formula & space group & system & method & remark & result & measured \\
\hline
MnZnSe2 & P3m1 & - & r2SCAN & - & largest spin moment on one atom 4.413 μB & - \\
O₄PbSn₃ & - & isolated sheet & rSCAN & doubtful & ionization potential 5.79 eV & - \\
GeHg₄Se₈Sn & C2, monoclinic & - & PBE & - & lattice constant a 8.301 Å; lattice constant b 11.85 Å; lattice constant c 8.304 Å; density 6.610 g/cm³; mean distance to the nearest neighbour 2.562 Å; β of the conventional cell 90.06 ° & - \\
B₂NP & R3m, rhombohedral & (0001) in-plane biaxial strain of +1.5%, no out-of-plane cell relaxation & GW (G0W0@PBE) & - & calculated smallest direct gap 2.292 eV & - \\
AlAs₄Ga₃InSb & Cm, monoclinic & - & PBEsol & - & volume 25.0 Å³/atom & - \\
CoFe₂Mn₂ & Cm, monoclinic & +1.2% isotropic strain within the (001) plane & vdW-DF & doubtful & density of states within about 0.2 eV of the Fermi level 1.387 states/eV per atom; spin polarisation near the Fermi level -11.32 %; largest spin moment on one atom 1.454 μB & - \\
ScAlO3 & R3c & +3.6% uniaxial strain along [11-20] & PBE & doubtful & electron effective mass 2.82 m_e & - \\
CdMnO2 & R-3m & at 5 GPa & LDA & - & mean Fermi velocity 2.361 10⁵ m/s; largest spin moment on one atom 4.335 μB & - \\
beta-trigermanium tetranitride & - & - & revPBE & - & lowest optical phonon at the zone centre (negative if imaginary) 88.23 cm⁻¹ & - \\
SSeSn & - & isolated sheet & r2SCAN & doubtful & electron affinity 5.22 eV & - \\
CdVO3 & P4mm & - & HSE06 & - & largest spin moment on one atom 0.691 μB & - \\
SnCuBi4Te8 & - & sheet & r2SCAN & doubtful & work function 5.45 eV & - \\
AsCdClZn & R3m, rhombohedral & - & PET-OMAD-S (machine-learned potential) & - & elastic constant C44 6.21 GPa & - \\
PtNi3SiGe3 & Pm & - & PBE & - & volume 14.3 Å³/atom & - \\
Al₂Ga₃N₅ & R3m, rhombohedral & +1.5% isotropic strain within the (0001) plane & BLYP+D3(BJ) & - & electron effective mass 0.22 m_e & - \\
carbon & - & isolated sheet, uniaxial strain of +4% in the sheet plane, transverse to the shortest primitive vector & AM05 & - & ionization potential 4.36 eV & - \\
AlAs₄Ga₃ & Pm, monoclinic & under +3% shear between [001] and [100] & LDA & - & calculated band gap 0.65 eV & Ga0.75Al0.25As (alloy, F-43m): band gap = 1.81 eV (film, 300 K, direct, reflectivity) \\
C₃Si₂Ti & P3m1, trigonal & +2% [0001] uniaxial strain & PET-OMat-S (machine-learned potential) & - & energy relative to the unstrained cell 4.929 meV/atom; uniaxial stress, positive in tension 7.061 GPa & - \\
Al₄As₂In₃P₅ & Cm, monoclinic & under +2.4% shear between [001] and [010] & PET-MAD-S 1.6+D3(BJ) (machine-learned potential) & - & energy relative to the unstrained cell 2.025 meV/atom; shear stress 1.156 GPa & - \\
Ca₅O₆Zn & P-6m2, hexagonal & (0001) in-plane biaxial strain of +3%, no out-of-plane cell relaxation & PBE+D3 & - & electron effective mass 0.46 m_e & - \\
CdF₈Zn₃ & Pm-3m, cubic & - & revPBE+D3(BJ) & - & volume 11.6 Å³/atom & - \\
C₄RuSc₃ & Immm, orthorhombic & -3% isotropic strain within the (001) plane & PBEsol & - & volume 10.8 Å³/atom & unstrained C4RuSc3 (Immm): volume = 11.51 Å³/atom (293 K, diffraction) \\
FePt & Pm-3m, cubic & - & r2SCAN & not the ground state & magnetic moment 1.77 μB/atom & FePt (P4/mmm): saturation moment per atom = 1.7 μB (magnetization) \\
LuTaO4 & P-4m2 & at 5 GPa & HSE06@PBE & - & calculated smallest direct gap 4.951 eV & - \\